First-principles data

crystal  space group  system  functional  remark  result  lab value
monoclinic Ge2SSe  P21/m  2D slab, 4-layer stack  DFT (LDA)  -  calculated lowest direct band-gap energy E_dir 1.121 eV  bulk Ge2SSe (alloy, Pnma): smallest direct gap 1.38 eV (polarised absorption and photoreflectance)
monoclinic SnGeSi  C2/m  (1 0 0) slab, 18.6-Å-thick slab passivated with hydrogen  DFT (PBEsol)  -  electron affinity 4.08 eV  -
rhombohedral Ag2In  R3m  (11-20) slab, thickness t = 9.1 Å  DFT (LDA)  -  calculated band gap 0.00 eV  -
trigonal HfNbCN  P3m1  -  MACE-MPA-0 (machine-learned potential)  -  second-order elastic constant C44 128.6 GPa; VRH Poisson's ratio 0.259  -
orthorhombic AlInBPAs2  C2221  -  PBE+D3(BJ)  -  hole effective mass mh* harmonically averaged over directions 0.179 m_0  -
Ti2CuAl3  Cm  -  DFT (LDA)  -  D(E) averaged from about 0.4 eV below to about 0.4 eV above EF 0.725 states/eV per atom  -
pyrochlore In2Mn2O7  -  neutral O vacancy (V_{O}) (2-fold site), cell size N_atoms = 44  revTPSS  doubtful: the moment doesn't fit the electron count, so bands are partly filled on this k-mesh  cell spin magnetic moment 25.89 Bohr magnetons; largest local spin magnetic moment μ_spin 3.503 Bohr magnetons  -
TaC  I4/mmm  neutral O interstitial, under -1.6% of biaxial strain in the (001) plane, 32-atom cell  DFT (PBEsol)  -  D(E) averaged from about 0.4 eV below to about 0.4 eV above EF 0.292 states/eV per atom  -
monoclinic Mg3Sn2PbS3Se3  Cm  -  PET-OMat-S (machine-learned potential)  -  polycrystalline shear modulus in the Voigt-Reuss-Hill approximation 26.85 GPa; E_VRH 68.74 GPa; highest zone-center phonon frequency of the computed cell 232.5 1/cm; enthalpy of mixing ΔH_mix from the R3m end members MgPbSSe and MgSnSSe 0.387 meV/atom  -
rhombohedral GaInAsSb  R3m  (11-20) slab, thickness t = 6.5 Å  DFT (PBEsol)  -  calculated lowest direct band-gap energy E_dir 0.472 eV  -
tetragonal Fe4SbAs  P4mm  -  DFT (PBEsol)  -  volume 13.6 Å³/atom  -
ZrNCl  -  Br substitutional on Cl (Br_{Cl}) in a sheet, 1/8 substitution  DFT (PBE)  doubtful  electron affinity 4.86 eV  -
rhombohedral GaAl6  R-3m  Fe substitutional on Al (Fe_{Al}) (site 2 of 3), 1/24 substitution  DFT (PBEsol)  -  cell length a 2.848 angstrom; cell length c 47.46 angstrom; average of the 12 shortest interatomic distances from the doping site 2.767 angstrom; ΔV/V (per-atom volumes) -2.780 %  -
cubic Ta6SnSi  Pm-3  -  PET-OMAD-S (machine-learned potential)  -  volume 17.2 Å³/atom  -
cubic Ti4Ni4Si3Ge  P-43m  -  DFT (PBEsol)  -  hole effective mass mh* harmonically averaged over directions 1.089 m_0; polycrystalline shear modulus in the Voigt-Reuss-Hill approximation 97.88 GPa; E_VRH 245.7 GPa; highest zone-center phonon frequency of the computed cell 385.1 1/cm; enthalpy of mixing ΔH_mix from the F-43m end members TiNiSi and TiNiGe -0.103 meV/atom; VRH Poisson's ratio 0.255  -
trigonal CaAl2Si2  P-3m1  (11-20) slab, thickness t = 6.2 Å  PBEsol+D3  -  E_vac − EF 4.20 eV  -
WC-type MoC  -  -  SCAN  -  D(E) averaged from about 0.4 eV below to about 0.4 eV above EF 0.211 states/eV per atom  -
Ti3AlO6  R3  -  SevenNet-0 (machine-learned potential)  -  polycrystalline shear modulus in the Voigt-Reuss-Hill approximation 58.61 GPa; E_VRH 159.4 GPa; highest zone-center phonon frequency of the computed cell 589.3 1/cm; enthalpy of mixing ΔH_mix from the R-3c end members Al2O3 and Ti2O3 43.58 meV/atom  -
HgTe  F-43m  (110) surface, 4.7 Å film  SCAN  -  electron affinity 3.91 eV  HgTe (F-43m): electron affinity 5.5 eV
spinel CdIn2O4  -  neutral Cd vacancy (V_{Cd}), 28-site supercell, all Δμ = 0 relative to the elemental phases  r²SCAN+D4  doubtful: it includes the strain energy of another functional's geometry  formation energy 6.34 eV  -
hexagonal AuCuSn2  P-6m2  (11-20) slab, thickness t = 10.6 Å  DFT (r2SCAN)  doubtful  D(E) averaged from about 0.2 eV below to about 0.2 eV above EF 0.361 states/eV per atom  -
cubic Ru3HgB  Pm-3m  -  DFT (PBE)  -  density 12.00 g/cc; nearest-neighbor distance averaged over all atoms 2.244 angstrom; average distance from B to its 6 nearest neighbors 2.073 angstrom  -
cubic KH  Fm-3m  (0 0 1) slab, thickness t = 22.4 Å  revPBE  -  ionisation energy 3.75 eV  -
orthorhombic Li2PdO2  Immm  N substitutional on O (N_{O}), 10% N doping  DFT (LDA)  -  calculated gap between the highest occupied and lowest unoccupied levels 0.244 eV  -